Simulation summary

formula & space group & system & experiment & functional & remark & result \\
\hline
cobalt sulfide Co$_{3}$S$_{4}$ & Fd$\bar{3}$m & - & volume 14.84 Å³/atom (diffraction) & PBEsol & - & mean atomic volume 13.7 Å³/atom \\
anatase O$_{2}$Ti & - & - & static permittivity 31 (anatase, 298 K, at 1 MHz) & PBEsol & - & static ε$_{r}$ 48.6 \\
Mo2GaC MAX phase & P63/mmc & -2.4% biaxial strain in the (0001) plane & - & r2SCAN+rVV10 & - & electronic density of states near the Fermi level (within about 0.2 eV) 0.520 states/eV per atom \\
ordered W$_{0.5}$Mo$_{0.5}$N & P$\bar{3}$m1 & +0.8% equibiaxial strain in (10$\bar{1}$0) & - & PBE & - & calculated electronic band gap 0.00 eV \\
RbPtFeF5 & Imma & - & - & PBE+U & - & highest spin magnetic moment among all atomic sites 3.780 μ_B \\
yttrium gallium tin arsenide Y$_{2}$GaSn$_{2}$As & Amm2 & [100] axis strained uniaxially by -2.4% & - & PBE & doubtful & strain energy 4.623 meV per atom \\
CrNbVN3 & P-62c & - & - & PBEsol & - & electronic density of states near the Fermi level (within about 0.4 eV) 0.432 states/eV per atom; spin polarization near the Fermi level 49.70 %; highest spin magnetic moment among all atomic sites 1.140 μ_B \\
lutetium cobalt silicide Lu$_{2}$Co$_{3}$Si$_{5}$ & Ibam & - & - & revPBE & - & mean atomic volume 14.6 Å³/atom \\
In3Ga3PAs5 & Pmm2 & +1.5% uniaxial strain along [001] & - & PBEsol & - & calculated electronic band gap 0.00 eV \\
lithium bismuth oxide LiBiO$_{3}$ & R$\bar{3}$c & pressure: 7.5 GPa & LiBiO3 (Pccn) at ambient pressure: optical gap 1.7 eV (diffuse reflectance) & PBEsol & - & calculated electronic band gap 0.93 eV \\
ordered W$_{0.75}$Mo$_{0.25}$O$_{3}$ & R$\bar{3}$ & +2% equibiaxial strain in (11$\bar{2}$0) & - & PBE & - & mean atomic volume 14.4 Å³/atom \\
hafnium vanadium nitride HfVN$_{2}$ & Imm2 & - & - & PBE & - & magnetization M 0.19 μB per atom \\